PBE0@PBE run on orthorhombic SbSBr (Pnma) finished: calculated min. direct gap = 3.214 eV; vs expt.: band gap = 2.22 eV (SbSI type)
PET-MAD-S 1.6 (machine-learned potential) run on K4HgAs2 (R-3m) finished: volume = 38.1 A^3/atom; vs expt.: volume = 37.93 Å³/atom (diffraction)
DFT (PBEsol) run on anatase TiO₂ (I4₁/amd) finished: unit cell dimension a = 3.773 Å, unit cell dimension c = 9.552 Å, mass density = 3.902 g/cm^3, ⟨dNN⟩ = 1.929 Å, smallest first-neighbour distance of titanium = 1.929 Å, longest Ti bond length in the first coordination shell = 1.983 Å; vs expt.: a = 3.776, c = 9.486 Å (anatase), density = 3.84 g/cm³ (anatase)
MACE-MPA-0+D3(BJ) (machine-learned potential) run on tetragonal KLaSn₂O₆ (P4/mmm) finished: single-crystal elastic constant C44 = 74.62 GPa, νH = 0.271, longitudinal acoustic velocity (polycrystalline average) = 6.598 km s⁻¹, transverse elastic wave velocity in the polycrystal = 3.700 km s⁻¹, Debye temperature from elastic wave velocities = 514.1 K
PBE+U run on trigonal MgZn₅Se₃Te₃ (P3m1) (remark: doubtful: the differences between the cells may be largely numerical noise or rounding) finished: average electron effective mass = 0.13 m₀
HSE06 hybrid DFT run on trigonal InAlN₂ (P3m1) finished: calculated VBM–CBM gap = 1.97 eV; vs expt.: Al0.5In0.5N (alloy, wurtzite, P63mc): optical gap = 2.56 eV (film, sputtered on sapphire, degenerate n-type 10^20-10^21 cm-3, Burstein-Moss shifted)
HSE06@PBE run on orthorhombic SnGeSi₂O₈ (Cmmm), P = 20 GPa finished: calculated min. direct gap = 5.477 eV
SCAN run on cubic CsGeI₃ (Pm3̄m) finished: average electron effective mass = 0.09 m₀
PBE+D3(BJ) run on monoclinic Zr₂S₃Se (Cm) finished: E_f = -1.43 eV per atom
SevenNet-l3i5 (machine-learned potential) run on rhombohedral Ge₃Si₂ (R3m), (100) biaxial strain, ε = +3% finished: E_strained − E_unstrained = 16.37 meV per atom, mean in-plane normal stress in the tension-positive convention = 3.741 GPa
r2SCAN meta-GGA run on monoclinic Ga₃AlN₄ (C2/m), constrained to the Sc₃AlN₄ lattice finished: average electron effective mass = 0.24 m₀
DFT (PBEsol) run on orthorhombic Ba₂CaTi₃O₉ (Cmmm) (remark: without LO-TO splitting) finished: maximum zone-center phonon frequency (no LO-TO splitting) = 773 cm-1
PET-OMat-S (machine-learned potential) run on BiScO3 (P3m1) finished: volume = 13.8 A^3/atom; vs expt.: BiScO3 (C2): volume = 13.73 Å³/atom (diffraction)
PET-OMat-S (machine-learned potential) run on tetragonal Ba₂AlPSe₆ (P4/mmm) finished: volume = 26.0 A^3/atom
HSE06 hybrid DFT run on hexagonal La₂ScAlO₆ (P6̄m2), constrained to the Y₂ScAlO₆ lattice finished: calculated VBM–CBM gap = 4.91 eV
DFT (PBEsol) run on monoclinic CoCu₂ (C2/m) finished: net magnetization = 0.55 Bohr magnetons per atom